Simulation summary

LDA run on SbB3N4 in Cm, #8 (remark: doubtful: the gap is so narrow that the bands may be crossed or inverted) finished: theoretical min. direct gap = 0.457 eV
HSE06+D3 run on C4H7BrClNS2 in Cc, #9 finished: theoretical min. direct gap = 3.580 eV
LAK run on Sc2S3 in Fddd, #70 finished: theoretical min. direct gap = 1.708 eV; vs observed: band gap 2.53 eV (powder, diffuse reflection spectroscopy)
LMBJ run on CsCuF6 in R-3, #148, fixed CsAuF6 cell finished: theoretical min. direct gap = 2.988 eV
HSE06 run on Na3SbO4 in I-43m, #217 finished: theoretical min. direct gap = 4.018 eV
r²SCAN+D4 run on ordered Mg0.25Hg0.75S in R3m, #160, under biaxial strain of +0.8% in the (0001) plane finished: theoretical min. direct gap = 0.333 eV
GW (G0W0@HSE06) run on BaCu2Se2 in Pnma, #62, under biaxial strain of +1.2% in the (001) plane finished: theoretical min. direct gap = 1.609 eV; vs observed: unstrained BaCu2Se2 (Pnma): band gap 1.63 eV (diffuse reflectance)
LDA run on 1T-SnS2, shear strain of +1.2% between the [1-100] and [11-20] directions finished: theoretical min. direct gap = 1.764 eV; vs observed: unstrained SnS2 (CdI2 type (C6), P-3m1): smallest direct gap 2.88 eV (direct transition, optical absorption)